Simulation summary

| Formula | Symmetry | System | Method | Result | lab value |
|---|---|---|---|---|---|
| Hf$_4$CP$_4$ | I4/mmm | (100)-oriented surface, film thickness 9.1 Å | PBE | E$_{vac}$ − E$_{VBM}$ 4.57 eV | - |
| fluorite-type cobalt disilicide | Fm$\bar{3}$m | manganese replacing cobalt (MnCo), site fraction 1/8 | PBE | lattice parameter a 5.390 angstrom; average bond length at the dopant site (8 nearest neighbors) 2.361 angstrom; lattice volume change on a per-atom basis 1.050 % | - |
| delta-tungsten mononitride | - | (11$\bar{2}$0)-oriented surface, film thickness 10.0 Å | PW91 | N(E$_F$) 0.354 states/eV per atom | - |
| MgCd$_2$ZnS$_4$ | P3m1 | neutral sulfur vacancy (VS) (next to 3 Cd and 1 Zn), 32-atom supercell | HSE06 | theoretical largest energy gap near the Fermi level 2.209 eV; theoretical HOMO-LUMO energy gap ΔE$_{HL}$ 2.209 eV | - |
| MnPdNiAl | P4mm | - | PBE | net spin moment 1.06 μB/atom | - |
| tantalum disulfide | R$\bar{3}$m | free-standing 2D crystal, layer number N = 1 | PBE+D3(BJ) | average nearest-neighbour interatomic distance 2.472 angstrom; distance between the outermost atomic planes 3.087 angstrom; lattice parameter a 3.345 angstrom | - |
| NbSiC$_2$ | P6$_3$mc | neutral carbon vacancy (VC) (next to 1 Nb and 3 Si), 32-atom simulation cell, with respect to the elemental phases | LDA | ΔE$_f$ 1.67 eV | - |
| wurtzite cadmium sulfide | - | bromine replacing sulfur (BrS), doped at 1 in 18, biaxially strained by +0.75% in the (0001) plane | r2SCAN+D4 | theoretical largest energy gap near the Fermi level 1.488 eV; theoretical HOMO-LUMO energy gap ΔE$_{HL}$ 0.000 eV | undoped CdS (P63mc): band gap = 2.5 eV |